First-principles data

1. Co3V3O8 [R-3m, No. 166]: r2SCAN meta-GGA crystal density 5.27 g/cm3, formation energy with respect to competing phases 9 meV atom⁻¹, cohesive energy of the solid 5.67 eV per atom, total DOS at the Fermi energy 0.46 per eV per atom
2. Cs2NiMnCl6 [P4/mmm]: r2SCAN+U+rVV10 enthalpy of formation -1.76 eV per atom
3. NaCr(SO4)2 [C2/m, No. 12]: r2SCAN+U calculated Eg 3.34 eV
4. BrCl [P2]: r2SCAN+rVV10 volume per atom 32.5 Å^3/atom
5. Rb2SbCl6 [P4/mmm, No. 123]: r2SCAN+D3 crystal density 3.27 g/cm3, formation energy with respect to competing phases -16 meV atom⁻¹, total DOS at the Fermi energy 0.37 per eV per atom
6. Ca2NiF7 [C2/m, No. 12]: r2SCAN+U crystal density 3.29 g/cm3
7. ScZrBi [I4/mmm, No. 139]: DFT (PBE) enthalpy of formation -0.49 eV per atom
8. RbCrCl3 [Cmcm]: r2SCANh calculated Eg 2.19 eV
9. Sm3O4I [Cmcm, No. 63]: DFT (PBE) enthalpy of formation -3.14 eV per atom
10. BaGa2GeTe6 [P1, No. 1]: HSEsol volume per atom 33.0 Å^3/atom
11. BaRh2P2 [I4/mmm, No. 139]: r2SCAN+rVV10 total magnetic moment per atom 0.00 μB per atom
12. PtZnGa [F-43m, No. 216]: PBEsol, at 300 K with vibrations PBEsol volume at room temperature including vibrational effects 17.20 Å^3/atom
13. Ti6SiSb [Pm-3, No. 200]: r2SCAN meta-GGA calculated Eg 0.00 eV
14. FeTcO4 [C2/m]: r2SCAN+U bulk modulus K 212 GPa
15. LiLa [Pm-3m, No. 221]: r2SCAN meta-GGA crystal density 4.01 g/cm3, cohesive energy of the solid 2.62 eV per atom, total DOS at the Fermi energy 1.31 per eV per atom
16. spinel MnV2O4: r2SCAN+U crystal density 4.72 g/cm3, formation energy with respect to competing phases 6 meV atom⁻¹ [observed: density 4.76 g/cm³ (cubic spinel, pycnometry)]
17. NaTm(SO4)2 [P2_1/m, No. 11]: HSE06 hybrid DFT (remark: 4f levels left out) calculated Eg 7.85 eV
18. Li5Mn2P4 [I-4]: r2SCAN meta-GGA volume per atom 17.4 Å^3/atom
19. CdBr2 [R-3m, No. 166]: HSE06+D3 enthalpy of formation -0.71 eV per atom [observed: CdBr2 (C19, R-3m): formation enthalpy -314.3 kJ/mol (298 K)]
20. CdSbO2F [Pnma, No. 62]: r2SCAN meta-GGA total magnetic moment per atom 0.00 μB per atom
21. La2MnGeO6 [Fm-3m, No. 225]: r2SCAN+U crystal density 6.86 g/cm3, formation energy with respect to competing phases 74 meV atom⁻¹
22. Nb3Ga2 [P4/mbm, No. 127]: DFT (PBE) modulus of rigidity (G) 98 GPa, Young's modulus 246 GPa
23. tetragonal ZrOS [P4/nmm, No. 129]: r2SCAN+rVV10 crystal density 5.64 g/cm3, formation energy with respect to competing phases 8 meV atom⁻¹, cohesive energy of the solid 6.81 eV per atom [observed: ZrOS (cubic, P213): density 4.87 g/cm³]
24. K2FeSbSe4 [P-1, No. 2]: r2SCAN+rVV10 crystal density 4.01 g/cm3, formation energy with respect to competing phases 23 meV atom⁻¹, cohesive energy of the solid 3.38 eV per atom
25. Hf2NbV3Al3 [R-3m, No. 166]: r2SCAN meta-GGA total magnetic moment per atom 0.00 μB per atom
26. LuInSe2 [R-3m]: HSE06 hybrid DFT volume per atom 27.8 Å^3/atom
27. CaZrSe2 [P6_3/mmc, No. 194]: HSE06 hybrid DFT volume per atom 22.2 Å^3/atom
28. TlSrBr3 [Pnma, No. 62]: r2SCAN+rVV10 enthalpy of formation -1.81 eV per atom
29. Lu2RuC2 [Pnma, No. 62]: r2SCAN meta-GGA enthalpy of formation -0.48 eV per atom
30. Sr5Co2Fe2O11 [I4/mmm, No. 139]: r2SCAN+U volume per atom 13.4 Å^3/atom
31. YOs [Pm-3m, No. 221]: r2SCAN meta-GGA bulk modulus K 138 GPa
32. Nb5Te4 [I4/m, No. 87]: DFT (PBE) volume per atom 22.2 Å^3/atom [observed: volume 21.63 Å³/atom (diffraction)]